Simulation summary

## LiSrP in P-62m, on the lattice of LiBaP
DFT-PBEsol results
frequency of the lowest Γ-point optical mode (negative values denote imaginary frequencies): 84.35 cm^-1
relative permittivity ε<sub>r</sub> (electronic contribution, averaged over directions): 8.255

## Ti<sub>2</sub>CoNi<sub>3</sub>Si<sub>6</sub> in Amm2, +1% uniaxial strain parallel to [001]
MACE-MPA-0 (machine-learned potential) results
remark: doubtful: it relaxed to a cell whose proportions differ from the given one's by over 8%
elastic strain energy: 0.529 meV/atom
uniaxial stress (+ tensile, − compressive): 1.272 GPa

## Sr2MnSi3 in Pnnm
DFT-PBE results
maximum local spin moment: 3.650 μB

## Cu<sub>2</sub>CdGeTe<sub>4</sub> in I-4, (110) plane strained biaxially by +0.75%
DFT-PBE results
unit cell dimension c: 12.50 angstrom
crystal density: 5.707 g/cm^3
average nearest-neighbor distance: 2.640 angstrom
minimum distance from Ge to its nearest neighbors: 2.700 angstrom
longest center-to-vertex distance in the Ge coordination polyhedron: 2.709 angstrom
strain perpendicular to the (110) plane: -0.588 %
measured: unstrained Cu2CdGeTe4 (stannite, I-42m): density = 6.12 g/cm³ (300 K, X-ray)

## SrMgSe<sub>2</sub> in R-3m, (0001) plane strained biaxially by +1.5%
DFT-PBEsol results
lattice parameter along the a axis: 4.187 angstrom
unit cell dimension c: 19.94 angstrom
crystal density: 4.442 g/cm^3
average nearest-neighbor distance: 2.877 angstrom
minimum distance from Sr to its nearest neighbors: 3.061 angstrom
longest center-to-vertex distance in the Sr coordination polyhedron: 3.061 angstrom

## TiNbAlC in P-3m1, -4.5% [0001] uniaxial strain, lateral dimensions fixed
DFT-r2SCAN results
electronic DOS in a window of about ±0.4 eV centered on the Fermi energy: 0.332 states/eV per atom
elastic strain energy: 29.08 meV/atom
uniaxial stress (+ tensile, − compressive): -14.95 GPa

## CaF2 in P4/mmm
DFT-PBE results
crystal density: 3.054 g/cm^3
average nearest-neighbor distance: 2.407 angstrom
lattice parameter along the a axis: 3.748 angstrom
unit cell dimension c: 3.022 angstrom
d<sub>min</sub>(Ca–any atom): 2.407 angstrom
measured: CaF2 (fluorite, Fm-3m): density = 3.2 g/cm³ (colorless)

## rock-salt SrTe in Fm-3m, -0.8% biaxial strain in the (001) plane
DFT-PBEsol results
remark: doubtful
m<sub>e</sub>*: 0.32 m0

## Ga<sub>6</sub>N<sub>3</sub>AsP<sub>2</sub> in P31m
DFT (LDA) results
ΔE<sub>f</sub>: -0.28 eV per atom

## Sb4Bi3Cl3 in C2/m
DFT-PBE results
electronic DOS in a window of about ±0.2 eV centered on the Fermi energy: 0.430 states/eV per atom

## ordered Sc<sub>0.25</sub>Ga<sub>0.25</sub>Al<sub>0.5</sub>N in Cm, under biaxial strain of +2.4% in the (010) plane, other dimensions fixed
DFT-PBEsol results
elastic strain energy: 16.45 meV/atom
half-trace of the in-plane stress tensor (compression negative): 8.958 GPa

## ScGa4Al3N8 in Pm, -1% uniaxial strain along [100]
mBJ results
calculated minimum direct band gap: 3.780 eV

## LiAg2CuSe2 in P-6m2
PET-OMAD-S (machine-learned potential) results
mean atomic volume: 16.4 A^3/atom

## ordered Mg<sub>0.25</sub>Hg<sub>0.5</sub>Zn<sub>0.25</sub>O in Pmmm
DFT-r2SCAN results
longest center-to-vertex distance in the Mg coordination polyhedron: 2.313 angstrom

## anatase TiO2 in I41/amd, +2.4% biaxial strain in the (001) plane
DFT-PBE results
remark: without LO-TO splitting
highest-frequency Γ mode without LO–TO splitting: 551 cm^-1
measured: unstrained TiO2 (anatase, I41/amd): highest zone-centre phonon = 639 cm⁻¹ (powder, Raman)

## orthorhombic TbCo2Ge in Pnma
DFT-PBE results
ΔE<sub>f</sub>: -0.37 eV per atom

## IrCo in R-3m, +1.6% uniaxial strain parallel to [11-20]
DFT-PBE results
remark: not the ground state
electronic DOS in a window of about ±0.2 eV centered on the Fermi energy: 1.428 states/eV per atom
mean Fermi speed: 3.818 10⁵ m/s
spin polarisation of the electronic states near the Fermi level: -14.11 %
maximum local spin moment: 1.541 μB
elastic strain energy: 4.090 meV/atom
uniaxial stress (+ tensile, − compressive): 6.311 GPa

## In2GaAlS6 in R3
DFT-PBEsol results
hole eff. mass (directional harmonic avg.): 0.640 m0

## ordered Mg<sub>0.5</sub>Hg<sub>0.5</sub>S<sub>0.75</sub>Se<sub>0.25</sub> in P3m1
HSE06@PBE results
calculated energy band gap: 0.98 eV

## PtIrNi<sub>2</sub>Si<sub>4</sub> in Pm
DFT-PBE results
remark: doubtful: it includes the strain energy of another functional's geometry
ΔE<sub>f</sub>: -0.58 eV per atom

## PbTiO<sub>2</sub>Te in P4/mmm
DFT-PBE results
ΔE<sub>f</sub>: -1.28 eV per atom

## niobium carbide in F-43m, at 10 gigapascals
PET-OMat-S (machine-learned potential) results
mean atomic volume: 13.7 A^3/atom
measured: NbC (Fm-3m) at ambient pressure: volume = 11.16 Å³/atom (diffraction)

## sphalerite-type cadmium telluride, +1% uniaxial strain parallel to [111]
GW (G₀W₀@PBE) results
calculated minimum direct band gap: 1.404 eV
measured: unstrained CdTe (F-43m): band gap = 1.5 eV (bulk)

## ordered Ge<sub>0.5</sub>Si<sub>2.5</sub>N<sub>4</sub> in I-4, under biaxial strain of +3% in the (001) plane, other dimensions fixed
SevenNet-l3i5 (machine-learned potential) results
elastic strain energy: 28.46 meV/atom
half-trace of the in-plane stress tensor (compression negative): 14.38 GPa